CuTi2Sb3 (P-4m2), in the unit cell of CuTa2Sb3 by SCAN+rVV10 => electronic density of states near the Fermi level (within about 0.2 eV) 0.745 states/eV per atom
SrCu3InSe4 (Ama2) by r²SCAN => cell volume per atom 23.1 Å^3/atom
TiPtS2Se2 (Pm) by GW (G0W0 from r²SCAN) => calculated band gap Eg 0.88 eV
In3AlP3As (Amm2) by evGW0@r²SCAN => calculated band gap Eg 1.54 eV
Ir3Ni (P4/mmm), in the unit cell of Pt3Ni by vdW-DF-cx => calculated band gap Eg 0.00 eV
IrTe6I3 (R-3c) by r²SCAN+rVV10 => cell length a 15.48 Å, lattice parameter c 10.01 Å, mass per unit volume 6.418 g/cc, mean nearest-neighbor separation 2.808 Å
Ni4Ag (I4/m) by EAM (force field) => minimum optical phonon frequency ω_min at the Γ point (imaginary modes negative) 139.3 1/cm
Fe2PtNiN (P4/mmm), external pressure of 10 GPa by HSE06 => calculated band gap Eg 0.00 eV
SrCaPt4Sb4 (P4mm), +4.5% biaxial strain in the (001) plane, other dimensions held by WC (remark: doubtful) => electronic density of states near the Fermi level (within about 0.2 eV) 0.525 states/eV per atom
B20 NiSi (P213), +1.5% shear strain between [001] and [110] by r²SCAN => electronic density of states near the Fermi level (within about 0.2 eV) 0.309 states/eV per atom, energy difference ΔE with respect to the unstrained lattice 0.641 meV/atom, shear stress 1.138 GPa
TaTiNbW4Cr (Cm) by PBEsol => electronic density of states near the Fermi level (within about 0.4 eV) 0.860 states/eV per atom
Ag4Cu5Al3 (P3m1) by r²SCAN => cell volume per atom 14.2 Å^3/atom
ZrNi2In5 (I4/mmm) by PBEsol+DMFT => largest long-lived d-shell local moment in the paramagnetic state 0.033 μB, largest instantaneous d-shell moment m_inst 0.931 μB, quasiparticle mass renormalisation 1.122
Mg6MnAs2 (P-62m), -0.75% [0001] uniaxial strain by PBEsol => mean transverse normal strain 0.222 %
beta-Mg2V2O7 by PBEsol => enthalpy of formation -2.63 eV per atom [measured: formation enthalpy -2835 kJ/mol (298 K, Kubaschewski's thermochemical tables)]
HfZrRuCo (F-43m) by PBEsol => magnetic moment per atom 0.22 Bohr magnetons per atom
ScCu4Sn (F-43m) by HSE12 => calculated band gap Eg 0.00 eV
CdTe (Pm-3m) by TPSS => electronic density of states near the Fermi level (within about 0.2 eV) 0.771 states/eV per atom, ⟨vF⟩ 7.247 10⁵ m/s
In5GaN3As3 (P3m1), external pressure of 20 GPa by SCAN => electronic density of states near the Fermi level (within about 0.4 eV) 0.247 states/eV per atom
RbLiMoO4 (P31c), -0.5% biaxial strain parallel to (0001) by HSE06 (remark: doubtful) => directional harmonic mean hole mass ⟨1/mh*⟩⁻¹ 3.747 m₀
DyGdNi2 (Pm) by PBE+U => enthalpy of formation -0.42 eV per atom
BaCuSeF (P4/nmm) by LDA => electron effective mass 0.41 m₀
YPd (Cmcm) by PBEsol => polycrystalline transverse sound velocity 2.004 km/s, Debye temperature from elastic constants 240.9 K
Cs3Ag2I (P4/mmm), +3% uniaxial strain along [100], other dimensions held by PBEsol => energy difference ΔE with respect to the unstrained lattice 1.959 meV/atom, uniaxial normal stress (compression negative) 0.538 GPa